Computed values

compound  symmetry  system  method  remark  result  measured
barium aluminum tantalate (Ba2AlTaO6)  P4/mmm, no. 123  Cd atom occupying an Al lattice site, 1 in every 4 substituted  HSE  doubtful  calculated largest gap near EF 1.686 eV; calculated HOMO-LUMO energy gap ΔEHL 0.599 eV; total magnetic moment per cell 1 μB; largest local spin magnetic moment μ_spin 0.212 μB  -
MnFeIn4O8 (manganese iron indium oxide)  F-43m, no. 216  -  GGA-PBEsol  not the ground state  net spin moment 0.7 μB/atom  -
ordered Mg0.5Zn0.5O(001) surface  I4_1/amd, no. 141  10.6 Å thick layer  r²SCAN+rVV10  -  IP 4.7 eV  -
Sn3PbSe4 (tin lead selenide)  Pm-3m, no. 221  In atom occupying a Sn lattice site, 1 in every 12 substituted  r²SCAN+rVV10  doubtful  total magnetic moment per cell 0.476 μB; largest local spin magnetic moment μ_spin 0.080 μB  -
NbMoS4  Cm  sheet, 2 layers  PBE+D3(BJ)  -  energy of cleavage 0.6 J/m2  -
CSi5  I-4m2, no. 119  -  optB88-vdW  -  DOS near EF (about ±0.4 eV) 0.072 states/eV per atom  -
CuZr2  -  (001) film, about 11 Å thick, with Hf for the outermost Zr  GGA-PBEsol  -  DOS near EF (about ±0.2 eV) 1.337 states/eV per atom; spin polarisation near the Fermi level -1.02 %; largest local spin magnetic moment μ_spin 0.378 μB  -
HfZr3O8  Immm  (010) surface, 3.5 Å film  PET-OMAD-S (machine-learned potential)  -  surface energy σ 2.0 J/m2  -
Al4PN3  P-43m, no. 215  -  GGA-PBEsol  -  bulk modulus 155 GPa  -
AlBNSb  P3m1  -  GGA-PBEsol  -  volume 14 A^3/atom  -
Sb4Se3SI4  Pm, no. 6  -  DFT-LDA  doubtful: it includes the strain energy of another functional's geometry  formation energy from the elements -0.6 eV per atom  -
hafnium germanate (HfGeO4)  I4_1/a, no. 88  In atom occupying a Ge lattice site, 1 in every 4 substituted  MACE-MPA-0+D3(BJ) (machine-learned potential)  -  substitution energy E_sub 2.3 eV  -
chromium(III) chloride (CrCl3)  P3_212, no. 153  neutral vacant Cl site (site 2 of 3), supercell of 24 atoms  DFT-LDA  doubtful  calculated largest gap near EF 0.294 eV  undoped CrCl3 (monoclinic layered, C2/m): optical gap 3.1 eV (optical transmission)
CuMgS2  C2/m  (100) surface, 10.0 Å film  GGA-PBEsol  -  average nearest-neighbor distance 2.353 angstrom; distance between the top and bottom atomic planes of the slab 8.605 angstrom; min. internuclear distance 2.294 angstrom  -
ordered Sn0.5Ge0.5STe  -  2D sheet  GGA-PBEsol  -  calculated band gap 0.0 eV  -
Sc3Ga2N5  C2/m  neutral Ga vacancy, 30-atom cell  GGA-PBEsol  -  mean radial shift ⟨Δr⟩ of the defect's first neighbours (negative if inward) 0.158 angstrom; maximum host-atom displacement 0.212 angstrom  -